{"compound": "orthorhombic WMoTe4", "space_group": "No. 31", "system": "+0.5% biaxial strain parallel to (001)", "method": "PBE+D3(BJ)", "longest distance from Mo to its first shell of neighbours [Å]": 2.871, "strain normal to the (001) plane [%]": -0.606}
{"compound": "rhombohedral GaTe", "space_group": "No. 160", "method": "LDA", "volume [Å³/atom]": 29.2, "observed": "GaTe (C2/m): volume 29.94 Å³/atom (diffraction)"}